First-principles data

Be2GeSiP4 in I-4, No. 82, Sb_P defect, site fraction 1/16; OFR2 (remark: doubtful: it includes the strain energy of another functional's geometry); substitution energy: 1.36 eV
zircon-type hafnium(IV) silicate, Ir_Hf defect, site fraction 1/8; r2SCAN+D3(BJ); net spin moment of the cell: 1 μB; largest spin moment on one atom: 0.540 μB
Pd2NiTe2 in Ibam, No. 72, (110) face, 10.9 Å slab; r2SCAN; work function: 4.57 eV
Mg3MoN4 in C2/m, No. 12; HSE06; formation energy: -0.80 eV per atom
BaSc2Ni9 in R-3m, No. 166; PBEsol; bulk modulus: 142 GPa
Zn2SnSe4 in P-42m, neutral Sn vacancy, 28-atom cell; HISS; calculated widest gap near the Fermi level: 1.940 eV; calculated gap between filled and empty levels: 1.940 eV
TaNbO5 in Cm, No. 8; PET-OMat-S (machine-learned potential); bulk modulus: 68 GPa
Lu2Te3 (lutetium sesquitelluride) in Fddd, No. 70; r2SCAN+rVV10; calculated smallest direct gap: 0.783 eV
VMo11 in Immm, No. 71; HSE06 (remark: doubtful: it includes the strain energy of another functional's geometry); formation energy: -0.04 eV per atom
CoCuInBi in Pmc2_1, No. 26, (010) face, 5.5 Å slab; PBEsol+SOC; work function: 4.34 eV
Ga8P3As4Sb in Pm, No. 6, P_As^0 defect (site 3 of 4), 32 atoms per supercell; r2SCAN; mean outward shift of the defect site's first shell of neighbours: -0.054 Å; largest shift of a host atom: 0.057 Å
Ba2SrReO6 in C2/m, No. 12; r2SCAN; density of states within about 0.4 eV of the Fermi level: 0.524 states/eV per atom
BaO2 in Cmce; HSE06; calculated widest gap near the Fermi level: 4.433 eV; calculated gap between filled and empty levels: 4.433 eV
TiCo3 in R-3m, No. 166, (0001) face, 6.1 Å slab; r2SCAN (remark: doubtful); mean distance to the nearest neighbour: 2.505 Å; distance between the film's outermost nuclei: 4.150 Å; shortest distance between two atoms: 2.496 Å
BaSiTe3 in P-1, (010) surface, 7.7 Å film; r2SCAN; electron affinity: 3.79 eV
ZnPS3 in P-1, No. 2, two-dimensional structure, number of layers: 2; r2SCAN+D3(BJ); calculated smallest direct gap: 3.461 eV
V4InC2As in P-6m2, No. 187; r2SCAN; density of states within about 0.4 eV of the Fermi level: 0.605 states/eV per atom
SnGe3S2Se2 in R3m, No. 160, (11-20) face, 3.9 Å slab; PET-OMat-S (machine-learned potential); surface energy: 0.15 J/m²
Na2ZrSe3 in C2/m, No. 12, (010) face, 6.0 Å slab; r2SCAN; electron affinity: 4.65 eV
BaPdO3 in C2/m, No. 12; HSE06; shortest distance between two atoms: 1.988 Å
MnO2 (manganese(IV) oxide) in Pnnm, No. 58; r2SCAN; density of states within about 0.4 eV of the Fermi level: 0.051 states/eV per atom; largest spin moment on one atom: 2.677 μB [measured: MnO2 (rutile, P42/mnm): ordered moment = 2.34 μB (for Mn, neutron scattering)]
NaLiBe2P2 in P-3m1, (11-20) surface, 7.3 Å film; r2SCAN; calculated smallest direct gap: 1.807 eV
In6PAs2Sb3 in P1, No. 1; rVV10; calculated gap between filled and empty levels: 0.000 eV
Ti5TaSb2 in P-4m2, No. 115, Ta_Ti^0 defect (site 1 of 2), 32 atoms per supercell; r2SCAN; mean outward shift of the defect site's first shell of neighbours: -0.005 Å; largest shift of a host atom: 0.031 Å
Ca5MgS6 in C2/m, No. 12; HSE06; shortest distance between two atoms: 2.709 Å
Ge8Se2TeS5 in Cm, No. 8; evGW@r2SCAN (remark: doubtful); calculated band gap: 0.39 eV
In2GaAl2As5 in Imm2, No. 44, (010) face, 8.3 Å slab; r2SCAN; surface energy: 0.69 J/m²
MoCo3Al2 in P4/mmm, No. 123, (101) face, 7.9 Å slab; BLYP; calculated band gap: 0.00 eV
Ta5Ru in Cmmm, No. 65; PET-MAD-S 1.6 (machine-learned potential); bulk modulus: 167 GPa
CdP2 (cadmium diphosphide) in Pna2_1, No. 33, Pb_P defect (site 2 of 2), site fraction 1/16; PBEsol; substitution energy: 1.75 eV
Zr4SnSe5Te5 in P3m1, No. 156, Va_Se^0 defect (site 1 of 5), supercell size: 45 atoms, reference: pure elements; HSE06+D3(BJ) (remark: doubtful: it includes the strain energy of another functional's geometry); formation energy: 4.09 eV
RhPt4Cu7 in P-3m1; MACE-MPA-0 (machine-learned potential); elastic constant C44: 56.13 GPa; Poisson's ratio (Hill average): 0.334